Q: What does r²SCAN give for WMoO6 [P4212] (remark: doubtful: it includes the strain energy of another functional's geometry)?
A: The ΔH_f is -2.18 eV/atom.

Q: What does GGA-PBEsol give for CdHgSSe [P3m1] (+1.6% uniaxial strain along [0001])?
A: The lattice parameter along the a axis is 4.216 Å, the unit-cell parameter c is 7.022 Å, the crystallographic density D_x is 6.513 g/cc, the mean nearest-neighbor separation is 2.570 Å, the shortest Cd nearest-neighbour distance is 2.542 Å and the longest Cd–neighbour distance in the first coordination sphere is 2.623 Å.

Q: What does GGA-PBEsol give for CoPdSn4 [P4/mmm, #123]?
A: The crystallographic density D_x is 8.591 g/cc, the mean nearest-neighbor separation is 2.689 Å, the lattice parameter along the a axis is 4.413 Å, the unit-cell parameter c is 6.354 Å and the average distance from the Pd site to its 8 nearest neighbors is 2.766 Å.

Task: estimate the MACE-MPA-0 (machine-learned potential) result for In2PSb [P3m1] (remark: without LO-TO splitting).
Answer: ω_max(Γ) 283 cm-1

Task: estimate the LDA result for Al2O3 [R3m, #160].
Answer: mean atomic volume 8.8 Å3/atom
Experiment gives Al2O3 (R-3c) a volume of 8.47 Å³/atom (diffraction).

Task: estimate the GGA-PBEsol result for Ga5AlAs6 [Pm, #6].
Answer: ΔH_f -0.33 eV/atom

Q: What does rev-vdW-DF2 give for W2Mo2S7Se [P3m1, #156] (at 1 GPa)?
A: The mean atomic volume is 17.9 Å3/atom.

Q: What does AM05 give for NbW2Al [Fm-3m, #225]?
A: The mean atomic volume is 15.7 Å3/atom.